crystal	space group	case	theory	remark	average volume per atom [Å3/atom]	experiment
Al$_4$BAs$_3$Sb$_2$	R3m	at 2 GPa	r2SCAN	-	23.1	-
hafnium oxysulfide (HfOS)	P4/nmm	-	HSE06	-	13.2	-
Ba$_3$MoO$_6$	C2/m	-	AM05	-	16.8	-
AlInV2O8	C2/m	-	PET-OMAD-S (machine-learned potential)	-	12.2	-
Co$_4$FeRu$_3$	Im$\bar{3}$m	-	PBEsol	-	12.0	-
W$_8$Hg	I4/mmm	+1.2% uniaxial strain parallel to [001]	r2SCAN	-	16.4	-
CdMgPtSb	F-43m	-	r2SCAN+SOC	-	19.7	-
Ca$_3$Te$_2$Se	Immm	-	vdW-DF2	-	32.2	-
Mg$_2$Zn$_2$Se$_3$S	Pc	-	HSE06	-	23.9	-
Sn$_3$HfO$_8$	P$\bar{4}$m2	at 2.5 GPa	PBEsol	-	13.6	-
GdGaAl3	I4mm	-	HSE03	-	19.7	-
ZnPd$_5$As	P4/mmm	-	HSE06	-	15.4	-
Al2Ga4PAs5	Pmm2	-	GFN1-xTB (tight binding)	-	22.9	-
yttrium indium oxide (YInO$_3$)	Pnma	-	LDA	-	12.5	YInO3 (P63cm): volume = 13.86 Å³/atom (diffraction)
MgTlBiCl$_6$	P312	-	HSE06	-	32.1	-
Hf$_3$Se$_4$Te$_2$	C2/m	(100) biaxial strain, ε = -3%	optB88-vdW	-	26.9	-
NaC$_2$O$_2$	C2/m	-	MACE-MPA-0 (machine-learned potential)	doubtful	13.7	-
HgMn$_3$SeTe$_3$	P3m1	-	PBEsol	not the ground state	29.7	-
NbVN$_2$	Pmm2	1:1 superlattice	AM05	-	9.5	-
Be$_3$Hg$_2$ZnS$_6$	P3m1	(0001) biaxial strain, ε = -1.2%	PBEsol	-	18.0	-
MoAgNi$_2$	Pmm2	-	r2SCAN	-	13.2	-
SrPt2ZnGa	I-4m2	-	r2SCAN	-	19.9	-
Sr$_2$Mn$_2$OS$_2$F$_2$	I4/mmm	-	HISS	-	17.0	-
Si$_2$CGe	P$\bar{4}$m2	-	r2SCAN	-	15.1	-
VCu2	Cmcm	-	HSE06	-	12.3	-
LaZnAl$_2$Ge	Fmm2	-	PET-OMAD-S (machine-learned potential)	-	19.4	-
CaZn$_3$Au$_4$	P4/mmm	-	BEEF-vdW	-	18.8	-
SrMgIrGa	R3m	-	HSE06	-	23.7	-
WTiSi$_2$	P4mm	-	PET-OMAD-S (machine-learned potential)	-	14.2	-
W2Nb	Cmcm	-1.2% biaxial strain in the (100) plane	r2SCAN	-	16.3	-
Cd3Pt4Li	I4/mmm	-	PET-OMAD-S (machine-learned potential)	-	15.9	-
In2Ga3AsBi4	R3m	-	PBEsol	-	32.2	-